Calculations on antiperovskite Er3InN with DFT (r2SCAN) yield a volume of 21.7 Å³ per atom. In the lab, Er3InN (Pm-3m) shows a volume of 21.25 Å³/atom (diffraction).

Calculations on BaMgCdGe2 (F222) with BEEF-vdW yield a volume of 25.9 Å³ per atom.

Calculations on tetragonal BaAg2Sn2 (No. 139) (-0.75% biaxial strain in the (100) plane) with DFT-PBEsol yield a volume of 25.7 Å³ per atom. In experiments on unstrained BaAg2Sn2 (I4/mmm), the volume is 26.26 Å³/atom (diffraction).

With rVV10, we obtain for trigonal Hf2ZrSe3Te3 (No. 157) a volume of 28.6 Å³ per atom.

Calculations on AlPTe3Se (P1) with vdW-DF3-opt2 yield a volume of 30.5 Å³ per atom.

Calculations on rhombohedral Y3Ag3ZrTe8 (No. 166) with DFT (r2SCAN) yield a volume of 30.8 Å³ per atom.

With hybrid DFT (HSE06), we obtain for InGa2BAs4 (R3m) a volume of 21.9 Å³ per atom.

Calculations on monoclinic ordered SnS1.5Te0.25Se0.25 (No. 6) with HSE06+D3(BJ) yield a volume of 23.4 Å³ per atom.

Calculations on anti-Ruddlesden-Popper Ca4Sb2O with DFT (r2SCAN) yield a volume of 25.7 Å³ per atom. When it is measured, the volume is 25.53 Å³/atom (diffraction).

Calculations on monoclinic MgAg2GeSSe3 (No. 8) with DFT-PBEsol yield a volume of 24.3 Å³ per atom.

With DFT-PBEsol, we obtain for orthorhombic Al3NPAs (No. 44) a volume of 17.0 Å³ per atom.

With r2SCAN+rVV10, we obtain for cubic Co4Ti3Fe (No. 229) a volume of 12.7 Å³ per atom.

With SevenNet-l3i5 (machine-learned potential), we obtain for orthorhombic NbW (No. 65) (at 2.5 GPa) a volume of 16.9 Å³ per atom.

With hybrid DFT (HSE06), we obtain for BiNbO4 (I41/a) a volume of 13.4 Å³ per atom. Experiment gives BiNbO4 (P-1) a volume of 13.55 Å³/atom (diffraction).

Calculations on Nb2ZnC (P63/mmc) (-1% biaxial strain in the (10-10) plane) with r2SCAN+rVV10 yield a volume of 14.2 Å³ per atom.

Calculations on orthorhombic Sc4BS3 (No. 65) with optB88-vdW yield a volume of 17.1 Å³ per atom.